compound, symmetry, system, functional, mean atomic volume [Å3/atom], expt.
B20 RuGe, P213, -1% [001] uniaxial strain, r²SCAN, 14.3, -
chalcopyrite SnCdAs2, I-42d, +3% [110] uniaxial strain, PET-OMAD-S+D3(BJ) (machine-learned potential), 27.4, -
Zr6CSb, R-3, -, HSE06, 20.9, -
PtTe, R-3m, -, HSE06+D3(BJ), 21.3, volume = 22.65 Å³/atom (diffraction)
Al2GeS, I-42d, (110)-plane biaxial strain: -1.5%, HSE06, 21.5, -
Ca2SiS4, Ama2, -, PET-OMat-S (machine-learned potential), 23.1, -
BiAuCa2, Fm-3m, (001)-plane biaxial strain: -2.25%, r2SCANh, 26.3, -
Al3RhIr2, Cmmm, -, PET-OMat-S (machine-learned potential), 13.6, -